DFT results

DFT (PBE) predicts that a P atom occupying a S lattice site (P(S)) (4-fold site) in sodium tetrasulfide (space group #122) (1 of 16 replaced) has a unit-cell parameter a of 9.714 angstrom, a c-axis lattice parameter of 12.05 angstrom, a ⟨dNN⟩ at the dopant site of 2.034 angstrom and a relative change in volume per atom of 1.423 %.
rSCAN predicts that a neutral Li self-interstitial (Li(i)) in β-lithium aluminide (32 atoms per supercell) has a DOS within ~0.4 eV of EF of 0.191 states/eV per atom.
HSE06@PBE gives a (1 1 0) slab of zinc-blende gallium phosphide (t_film = 5.8 Å) a calculated lowest direct band-gap energy E_dir of 1.545 eV. In experiments on bulk GaP (F-43m), the smallest direct gap is 2.74 eV (approximate).
PET-OMAD-S (machine-learned potential) gives Ir2MoRuSi8 (space group #10) (remark: doubtful: it relaxed to a cell whose proportions differ from the given one's by over 8%) a G_VRH of 38.46 GPa, a VRH-averaged elastic modulus E of 105.0 GPa, a maximum phonon frequency at Γ (simulation cell) of 401.6 cm^-1 and an enthalpy of mixing ΔH_mix from the Cmmm end members RuMo3Si8 and RuIr3Si8 of 69.37 meV atom⁻¹.
HSE06@PBE predicts that a two-dimensional structure of α-hafnium nitride bromide (layer count 3) has a calculated lowest direct band-gap energy E_dir of 3.331 eV.
DFT (r2SCAN) gives a (0 1 0) slab of ordered Hf0.5Zr0.5O2 (space group #7) (t_film = 15.1 Å) an E_surf of 2.04 J/m2.
rev-vdW-DF2 predicts that a neutral Te-on-Sb antisite in ScGe2SbTe5 (space group P3m1) (36-atom cell, from the pure elements) has an E_f of 1.11 eV.
rev-vdW-DF2 gives a two-dimensional structure of GaSBr (space group #59) (layer count 2) an electron affinity of 5.19 eV.
WC gives a (0 0 1) slab of rock-salt potassium chloride (t_film = 6.2 Å) (remark: doubtful: it includes the strain energy of another functional's geometry) an E_surf of 0.11 J/m2. Experimentally, it has a surface energy of 0.11 J/m² (single crystal, (001) face, 298 K, in air, cleavage).
DFT (LDA) gives the (110) surface of Ta (space group Im-3m) (13.9 Å film) a workfunction of 4.96 eV. Measurements on the (110) surface of Ta (Im-3m) find a work function of 4.8 eV (bcc, (110) face).
r2SCAN+D3(BJ) gives a two-dimensional structure of ordered WS1.5Te0.5 (space group #26) (number of layers: 1) (remark: doubtful) an electron affinity of 3.30 eV.
DFT (PBE) predicts that a neutral W monovacancy (V(W)) in WTaSi4 (space group #12) (36 atoms per supercell) has a DOS within ~0.4 eV of EF of 0.292 states/eV per atom.
SCC-DFTB (tight binding) predicts that the (0001) surface of 4H-Ag (space group P63/mmc) (16.9 Å film) has a calculated E_gap of 0.00 eV. In experiments on bulk Ag (Fm-3m), the band gap is 0 eV (a metal, no gap).
PBE+D3(BJ) gives Sn3S2Se4 (space group #8) a hole effective mass (harmonic mean over directions) of 0.608 m0.
DFT (PBEsol) predicts that the (110) surface of RuNiCu3 (space group I4mm) (7.1 Å film) has an E_surf of 2.26 J/m2.
r2SCAN+rVV10 predicts that the (100) surface of GaBP2 (space group P-4m2) (8.8 Å film) (remark: doubtful: it includes the strain energy of another functional's geometry) has an E_surf of 1.23 J/m2.
DFT (PBE) predicts that a (1 0 0) slab of Pb3S2Se (space group #12) (t_film = 6.4 Å) has a VBM depth below vacuum of 4.40 eV.
DFT (PBEsol) predicts that neutral As on the In site (As(In)) (site 1 of 3) in AlIn3AsSb3 (space group #160) (32 atoms per supercell) has a DOS within ~0.4 eV of EF of 0.491 states/eV per atom.
DFT (PBEsol) gives a (100)-oriented slab of ordered TiSi0.5Ge0.5 (~7 Å thick, indexed on the ordered crystal's axes, outermost Ti replaced by Pt) a DOS within ~0.2 eV of EF of 0.709 states/eV per atom.
r2SCAN+rVV10 gives a (0 0 1) slab of Pt2Mo (space group #71) (t_film = 4.1 Å) a DOS within ~0.2 eV of EF of 1.841 states/eV per atom.
PET-OMat-S+D3(BJ) (machine-learned potential) gives a neutral Br monovacancy (V(Br)) (site 1 of 3) in ZnNa2Br4 (space group #62) (28 atoms per supercell, pure elements as reference) an E_f of 3.69 eV.
DFT (PBEsol) gives a (0 0 1) slab of diiron silicide (space group #139) (t_film = 17.6 Å) a magnetic moment per atom of 0.90 μB/atom.
HSE06@PBE predicts that a (11-20) slab of gallium(III) sulfide (space group #167) (t_film = 6.2 Å) has a VBM depth below vacuum of 6.87 eV.
DFT (r2SCAN) gives a (10-10) slab of w-aluminum nitride (t_film = 8.1 Å) (remark: doubtful: it includes the strain energy of another functional's geometry) an E_surf of 2.39 J/m2.
DFT (PBEsol) predicts that the (110) surface of NaBi (space group P4/mmm) (14.4 Å film) (remark: doubtful) has an E_surf of 0.35 J/m2.
MACE-MPA-0 (machine-learned potential) predicts that a (1 0 0) slab of ordered TiGe0.5Si1.5 (space group #5) (t_film = 8.5 Å) has an E_surf of 1.67 J/m2.
DFT (PBE) predicts that Ni3GeSi2 (space group #59) has a ΔHf of -0.34 eV atom⁻¹.
DFT (PBEsol) predicts that a (11-20) slab of YTlS2 (space group #166) (t_film = 7.9 Å) has a VBM depth below vacuum of 4.70 eV.
PBE+rVV10L gives the (001) surface of Pt (space group Fm-3m) (11.9 Å film) (remark: doubtful) a DOS within ~0.2 eV of EF of 1.945 states/eV per atom.
PET-OMat-S (machine-learned potential) predicts that Hg3Cd3Se2STe3 (space group #8) has a volume of 32.9 Å^3/atom.
revPBE+D3(BJ) predicts that a two-dimensional structure of δ-gallium selenide (layer count 2) has a hole effective mass (harmonic mean over directions) of 2.853 m0.
PBE+D3(BJ) gives IrTiBr6 (space group #5) a volume of 26.6 Å^3/atom.